Calculations on the (101) surface plane of orthorhombic ferrous orthosilicate (Fe2SiO4) in Fddd with DFT-r2SCAN (remark: perhaps lowered by a distortion) yield a surface energy per unit area of 0.31 J/m².

Calculations on cubic Pd3Co2Fe11 in Pm-3m with DFT-r2SCAN yield a bulk elastic modulus of 181 GPa.

Calculations on monoclinic VSn2O5 in P21/c with r2SCAN+U+rVV10 yield an average volume per atom of 12.3 Å3/atom.

With DFT-r2SCAN, we obtain for rhombohedral Be7Fe6 in R-3m an enthalpy of formation of -0.15 eV atom⁻¹.

In the lab, Mg3As2 (Pn-3m) shows a volume of 22.70 Å³/atom (diffraction). Calculations on tetragonal magnesium arsenide (Mg3As2) in P42/nmc with DFT-r2SCAN yield an average volume per atom of 23.9 Å3/atom.

Calculations on cubic Zn11P6S2 in I-43m with r2SCAN+rVV10 yield a density ρ of 4.66 g/cc, a decomposition energy (negative if stable) of 45 meV/atom and a cohesive energy E_c of 2.78 eV atom⁻¹.

With DFT-r2SCAN, we obtain for monoclinic TaHfLuLiO5N in P21 a magnetic moment of 0.00 μ_B/atom.

With DFT-r2SCAN, we obtain for tetragonal OsFeY in P4122 a magnetic moment of 0.83 μ_B/atom.

With DFT-r2SCAN, we obtain for hexagonal Ti2Zr in P6/mmm a magnetic moment of 0.00 μ_B/atom.

With DFT-r2SCAN, we obtain for triclinic TiHfAg2O5 in P1 a calculated E_g (direct) of 2.50 eV.

With MS2, we obtain for half-Heusler BiNiY an enthalpy of formation of -0.69 eV atom⁻¹.

Calculations on triclinic Cr2PbBaO5 in P-1 with r2SCAN+U yield a calculated E_g (direct) of 1.36 eV.

With AFQMC on cohesion (against r2SCAN), we obtain for BeSnAsP in Cc an AFQMC correction to the cohesive energy of 0.04 eV atom⁻¹.

Calculations on tetragonal VRu2O4F2 in P42/mnm with r2SCAN+U yield a calculated E_g of 0.00 eV.

With r2SCAN+rVV10, we obtain for monoclinic YO2H2Cl in P21/m an enthalpy of formation of -2.36 eV atom⁻¹.

Calculations on monoclinic OsFeO4 in C2/m with r2SCAN+U yield a density ρ of 8.07 g/cc, a decomposition energy (negative if stable) of 26 meV/atom and a total DOS at the Fermi energy of 0.03 per eV per atom.

Calculations on the (301) surface of Na2BaSnTe4 in I-42m with r2SCAN+rVV10 yield a surface energy per unit area of 0.45 J/m².

Calculations on tetragonal Ga8RhCo4 in P4/mmm with DFT-r2SCAN yield an average volume per atom of 14.1 Å3/atom.

As measured, TiO2 (phase not stated) has a cohesive energy of 436 kcal/mol (298 K). As measured, TiO2 (rutile, P42/mnm) has a density of 4.1 g/cm³ (powder). Calculations on monoclinic titania (TiO2) in C2/c with DFT-r2SCAN yield a density ρ of 2.74 g/cc, a decomposition energy (negative if stable) of 128 meV/atom and a cohesive energy E_c of 6.65 eV atom⁻¹.

With r2SCAN+U, we obtain for rhombohedral VRuAl2O6 in R3 an average volume per atom of 9.5 Å3/atom.

With r2SCAN+rVV10, we obtain for tetragonal SnMgCuLiSe4 in I-4 an enthalpy of formation of -0.84 eV atom⁻¹.

Calculations on the orthorhombic ZrCuYS4(001) surface in Imma with DFT-r2SCAN yield a surface energy per unit area of 0.65 J/m².

With DFT-r2SCAN, we obtain for orthorhombic Sn4CrNb in F222 a shear modulus of 40 GPa and an E-modulus of 102 GPa.

With r2SCAN+rVV10, we obtain for the (331) surface of Rh2MnSi in Fm-3m a WF of 4.46 eV.